Within BEEF-vdW, zinc chromium sulfide (Zn2CrS4) in Fmm2 is found to have a maximum atom-resolved spin moment of 1.945 μ_B. nickel rhodium fluoride (NiRhF6) in P-3 was studied in DFT (r2SCAN), where its maximum atom-resolved spin moment equals 1.684 μ_B. Within DFT (r2SCAN), niobium cobalt silicide (NbCoSi) in F-43m (in the unit cell of MoCoSi) is found to have a maximum atom-resolved spin moment of 0.000 μ_B. C8H32B6CrO2 in P21/c (3 GPa) was studied in r2SCAN+SOC (remark: not the ground state; doubtful: the run may have ended in a false, metastable or unconverged electronic or spin state), where its maximum atom-resolved spin moment equals 1.978 μ_B and its maximum magnitude of the site-projected orbital moment equals 0.009 μ_B. silver iron iodide (AgFeI4) in C2 was studied in DFT-PBEsol, where its maximum atom-resolved spin moment equals 3.431 μ_B. Within PBEsol+SOC, Eu4Sb2O in I4/mmm (+2.4% biaxial strain in the (001) plane) is found to have a maximum atom-resolved spin moment of 6.601 μ_B and a maximum magnitude of the site-projected orbital moment of 0.272 μ_B. Within LDA (VWN), Pt2FeNi2Si2 in C2/m (spins up-up-down) is found to have a maximum atom-resolved spin moment of 1.647 μ_B. Within HSE12, manganese nitride (MnN) in I4/mmm (+2% isotropic strain within the (001) plane) is found to have a maximum atom-resolved spin moment of 3.640 μ_B. Measurements on unstrained MnN (θ, tetragonally distorted rocksalt, I4/mmm) find an ordered moment of 3.3 μB (for Mn, 298 K, neutron powder diffraction). tetragonal F3KMn in I4/mcm (+3% [001] uniaxial strain, lateral dimensions fixed) was studied in hybrid DFT (HSE06) (remark: not the ground state), where its maximum atom-resolved spin moment equals 4.655 μ_B. Experimentally, unstrained F3KMn (Pnma) has an ordered moment of 4.8 μB (for Mn, 10 K, neutron powder diffraction). the Ti-W-Al compound TiWAl10 in P312 was studied in rVV10 (remark: doubtful), where its maximum atom-resolved spin moment equals 0.117 μ_B. Within MS2, ClFeKO6 in P312 (5 GPa) is found to have a maximum atom-resolved spin moment of 1.566 μ_B. neptunium bromide (NpBr4) in I41/amd was studied in OFR2, where its maximum atom-resolved spin moment equals 3.176 μ_B. Within HSE12s, AgCrP2S6 in P2/c ([001] axis strained uniaxially by -2.4%) (remark: not the ground state) is found to have a maximum atom-resolved spin moment of 3.105 μ_B. Within r2SCAN+rVV10, Y2NiO4 in I4/mmm is found to have a maximum atom-resolved spin moment of 1.516 μ_B. Br2Cl4KMoRb in C2 ([001] axis strained uniaxially by -1.2%) was studied in HISS, where its maximum atom-resolved spin moment equals 1.569 μ_B. Within DFT (r2SCAN), iron oxide (FeO) in P63mc (in the unit cell of CoO) is found to have a maximum atom-resolved spin moment of 3.324 μ_B. In experiments on FeO (Fm-3m), the ordered moment is 4.03 μB (for Fe, for the composition Fe₀.₉₉O, at 8 K, by neutron diffraction, on a powder).